Computed values

crystal  space group  system  experiment  functional  result
orthorhombic HfSiTe4  No. 36  -  -  DFT-PBE  lattice constant a 3.989 Å; lattice constant b 16.88 Å; lattice constant c 10.93 Å; density 6.469 g/cm³; mean distance to the nearest neighbour 2.705 Å; shortest distance between two atoms 2.636 Å
monoclinic CdZnGa4O8  No. 12  -  -  DFT-PBE  lattice constant a 10.41 Å; lattice constant b 6.151 Å; lattice constant c 5.995 Å; density 6.114 g/cm³; mean distance to the nearest neighbour 1.961 Å; β of the conventional cell 124.2 °
calcite-type GaBO3  No. 167  -  a = 4.566, c = 14.176 Å (100 K, diffraction)  DFT-r2SCAN  lattice constant a 4.572 Å; lattice constant c 14.20 Å
Ni3Sn4  C2/m  -  a = 12.214, b = 4.06, c = 5.219 Å (diffraction, on the paper's own axes), density = 8.65 g/cm³ (298 K)  DFT-PBEsol  lattice constant a 12.12 Å; lattice constant b 4.034 Å; lattice constant c 5.188 Å; density 8.839 g/cm³; mean distance to the nearest neighbour 2.571 Å; β of the conventional cell 105.4 °
rhombohedral CsLaAsCl  No. 160  -  -  DFT-PBEsol  lattice constant a 4.442 Å; lattice constant c 24.36 Å
rhombohedral In5Sn  No. 155  +2% biaxial strain in the (0001) plane  -  DFT-PBEsol  lattice constant a 5.919 Å; lattice constant c 15.58 Å
cubic Ru2P  No. 225  -  Ru2P (Pnma): density = 9.855 g/cm³ (x-ray)  DFT-r2SCAN  lattice constant a 5.512 Å; density 9.244 g/cm³; mean distance to the nearest neighbour 2.387 Å; shortest distance between two atoms 2.387 Å
monoclinic HfZr2S6  No. 12  -  -  PBE+D3(BJ)  lattice constant a 13.05 Å; lattice constant b 3.623 Å; lattice constant c 8.487 Å; density 4.713 g/cm³; mean distance to the nearest neighbour 2.546 Å; β of the conventional cell 103.6 °